According to PBEsol, CdCuO₂ (P4/mmm) has an elastic modulus C13 of 67.04 GPa, an elastic modulus C33 of 190.0 GPa, an elastic modulus C44 of 15.93 GPa and a Poisson's ratio ν_H in the Hill approximation of 0.367.
According to PBE, NbOsO₄ (Cmmm) has a volume per atom of 11.4 Å³ per atom.
According to PBEsol, Nb₂AlC MAX phase has a B_0 of 187 GPa. Experimentally, it has a bulk modulus of 208 GPa (anvil cell compression).
At the PBEsol level, scheelite-type lutetium orthovanadate shows a lattice parameter along the a axis of 4.963 Å, a cell parameter along the c axis of 10.95 Å, a density ρ of 7.139 g/cm3 and a mean distance to the closest neighbouring atom of 1.822 Å. When LuVO4 (zircon type, I41/amd) is measured, the density is 6.23 g/cm³.
At the PBE level, inverse spinel magnesium orthostannate (Imma) (+1.5% shear, axes [010] and [001]) shows an E(ε) − E(0) of 0.794 meV/atom and a shearing stress (τ) of 1.421 GPa.
At the SCAN level, ordered W₀.₂₅Mo₀.₇₅N (P1̄) shows a calculated bandgap energy of 0.00 eV.
According to PBE, YMn₂Ge₂C (P4/mmm) (NM calculation) has a volume per atom of 13.9 Å³ per atom.
According to PBE, face-centered cubic titanium has an elastic modulus C44 of 54.19 GPa, a Poisson's ratio ν_H in the Hill approximation of 0.361, a longitudinal acoustic velocity (polycrystalline average) of 5.790 km s⁻¹, a S-wave velocity of the polycrystalline material of 2.702 km s⁻¹ and a Debye temperature (elastic) of 348.9 K. As measured, Ti (P63/mmc) has a Poisson's ratio of 0.34 (>99% pure), a longitudinal speed of sound of 6.004 km/s (polycrystal, 298 K, ultrasonic) and a transverse speed of sound of 3.12 km/s (commercially pure). As measured, Ti (α, A3, P63/mmc) has a Debye temperature of 415 K.
At the RPBE level, AuSbAsBr (P3m1) (pressurized to 2 GPa) shows a calculated bandgap energy of 0.00 eV.
According to PBEsol, Fe₆PtCo (P4/mmm) has an E_f of -0.03 eV per atom.
According to r2SCAN, SrAl₂Ge₂ (P3̄m1) has a density of states within about 0.2 eV of the Fermi energy of 0.062 states/eV per atom.
According to LDA, Pb2MoO5 (C2/m) (-2% uniaxial strain along [010]) has a conduction-band effective mass of 1.00 m₀.
According to PBEsol, Y₂In₃BN₆ (Pmm2) (pressurized to 4 GPa) has a volume per atom of 12.4 Å³ per atom.
According to HSE06@PBE, Zn₃S₂Se (C222) has a calculated direct gap E_g,dir of 2.195 eV.
According to LDA, a sheet of GaTe (-2% biaxial strain in its plane) has an IP of 5.48 eV.
At the PET-MAD-S 1.6 (machine-learned potential) level, In₂Al₅BN₈ (P3m1) (pressurized to 4.5 GPa) shows a volume per atom of 10.9 Å³ per atom.
At the Stillinger-Weber (force field) level, zinc blende ZnS (uniaxial strain ε = -1% along [111]) (remark: without LO-TO splitting) shows a maximum zone-center phonon frequency (no LO-TO splitting) of 475 1/cm. Measurements on unstrained ZnS (F-43m) find a highest zone-centre phonon of 278 cm⁻¹ (at 16 K, by Raman scattering).
At the r2SCAN level, rutile stannic oxide (P4₂/mnm) (biaxial ε_∥ = -2%, (110) plane) shows a min. optical phonon freq. at Γ (imag. as negative) of 85.13 1/cm.
According to PBE, HfZrO4 (P-4m2) (-1.5% biaxial strain in the (001) plane) has a lattice parameter along the a axis of 3.551 Å, a cell parameter along the c axis of 5.292 Å, a density ρ of 8.303 g/cm3, a mean distance to the closest neighbouring atom of 2.057 Å, a d_min(O–first shell) of 2.051 Å and a distance from O to its farthest first-shell neighbor of 2.062 Å.
According to PBEsol, V2GeO (Cmmm) (at 16 GPa) has a density of states within about 0.2 eV of the Fermi energy of 0.547 states/eV per atom.
According to AM05, simple cubic germanium has a calculated bandgap energy of 0.00 eV.
According to AM05, beta-silicon nitride (P63 starting geometry) has a ΔE relative to P63/m of 0.00 meV/atom.
According to PBE, ordered Mg₀.₅Zn₀.₅O (P3m1) has a density ρ of 4.114 g/cm3, a mean distance to the closest neighbouring atom of 1.996 Å, a lattice parameter along the a axis of 3.300 Å, a cell parameter along the c axis of 5.208 Å and a shortest interatomic distance involving Zn of 2.009 Å.
At the PBE+D3(BJ) level, ordered InAs₀.₅Sb₀.₅ (P4̄m2) (remark: doubtful) shows an elastic modulus C44 of 26.67 GPa, a Poisson's ratio ν_H in the Hill approximation of 0.316, a Vickers hardness (empirical model) of 2.961 GPa, a longitudinal acoustic velocity (polycrystalline average) of 3.627 km s⁻¹, a S-wave velocity of the polycrystalline material of 1.881 km s⁻¹ and a Debye temperature (elastic) of 197.6 K.
According to PBEsol, FeCo7 (P-6m2) (+1.6% biaxial strain in the (0001) plane) has a volume per atom of 10.7 Å³ per atom.
According to PBE+D3(BJ), ReMoS₂Te₂ (P3m1) (biaxial ε_∥ = +1%, (0001) plane) has a strain along the (0001) plane normal of -0.679 %.
At the PBEsol level, a 2D sheet of molybdenum diselenide (lattice parameters set to MoS₂ values) shows an IP of 5.35 eV.
According to PBEsol, Pb2SSe (P-1) (remark: doubtful: it relaxed to a cell whose proportions differ from the given one's by over 8%) has an E_f of -0.54 eV per atom.
At the LDA level, BaTiS3 (R3m) shows a volume per atom of 21.1 Å³ per atom. When BaTiS3 (P63/mmc) is measured, the volume is 22.92 Å³/atom (diffraction).
According to r2SCAN+rVV10, a 2D sheet of BiSbN₂F₂ has an IP of 6.58 eV.
At the r2SCAN level, LaHO₂ (P2₁/m) (biaxial ε_∥ = -4.5%, (001) plane) shows a hole effective mass m_h* harmonically averaged over directions of 3.168 m₀, an E(ε) − E(0) of 28.85 meV/atom and a mean in-plane stress (negative in compression) of -7.769 GPa.
According to r2SCAN, rhombohedral Bi (R-3m) (remark: without LO-TO splitting) has a maximum zone-center phonon frequency (no LO-TO splitting) of 114 1/cm. As measured, Bi (R-3m) has a highest zone-centre phonon of 100 cm⁻¹ (rhombohedral, inelastic neutron scattering).